First-principles data

crystal, symmetry, case, functional, remark, result, lab value
hexagonal GeHfO₄(101̄0) surface, P6₃mc, film 5.2 angstroms in thickness, HSE06@PBE, -, calculated smallest direct gap 2.941 eV, -
orthorhombic Pt₂GeSi, Pmc2₁, "antimony-for-silicon substitution (SbSi), 12.5% Sb-doped, at a (001) biaxial strain of +1% (ordered structure's axes)", PBE, -, density of states within about 0.4 eV of the Fermi level 0.290 states/eV per atom, -
L10 GaTi(110) surface, -, film 3.9 angstroms in thickness, PBEsol, -, surface energy 1.72 J/m2, -
β-indium(II) selenide, -, "ultrathin sheet, number of layers: 1", PBE0@PBE, -, calculated smallest direct gap 3.061 eV, "bulk InSe (P63/mmc): band gap 1.34 eV (single crystal, 17 K, optical absorption edge)"
orthorhombic SnTiS₄(110) surface, Imma, film 12.5 angstroms in thickness, PBEsol, -, mean distance to the nearest neighbour 2.394 Å; distance between the film's outermost nuclei 10.77 Å; shortest distance between two atoms 2.280 Å, -
antifluorite sodium monosulfide, -, "neutral sulfur monovacancy (VS), 48-site supercell, μ_Na at the Na-rich limit", PBE, -, formation energy 0.81 eV, -
fcc copper, -, -, PBE, -, density of states within about 0.4 eV of the Fermi level 0.336 states/eV per atom, -
tetragonal Si₃GeSn₂(100) surface, I4̄m2, H-terminated 6.2 Å slab, PBEsol, -, surface energy relative to the bulk and H2 molecules 0.270 J/m², -
L12 Au₃Pt(111) surface, -, film 7.0 angstroms in thickness, PBE, "doubtful: the k-mesh, or the interpolation on it, may be too coarse", density of states within about 0.2 eV of the Fermi level 0.347 states/eV per atom, -
TiO2(B), C2/m, "(001) surface, 12.4 Å film", HSE06, -, calculated band gap 4.22 eV, "TiO2 (TiO2 (B), C2/m): band gap 3.0 eV (n-type)"
Rb2CaH4, I4/mmm, "(001) surface, 14.6 Å film", HSE06@PBE, -, calculated smallest direct gap 4.327 eV, -
triclinic Sn₅Ge, P1, "aluminum-for-tin substitution (AlSn) (site 8 of 10), substituted fraction x = 1/20", PBE, -, density of states within about 0.4 eV of the Fermi level 0.159 states/eV per atom, -
AlSb, F-43m, "neutral Al-on-Sb antisite, 32-atom cell", PBEsol, doubtful, net spin moment of the cell 0.207 μB; largest spin moment on one atom 0.011 μB, -
trigonal Ti₂ZrHfSe₈, P3m1, -, MS2, -, density of states within about 0.4 eV of the Fermi level 0.191 states/eV per atom, -
Y2Sc2InN5, C2/m, -, PET-MAD-S 1.6+D3(BJ) (machine-learned potential), -, lowest optical phonon at the zone centre (negative if imaginary) 102.6 cm⁻¹, -
Mg2Si, Fm-3m, "(110) surface, 4.5 Å film", PBEsol, -, electron affinity 3.28 eV, -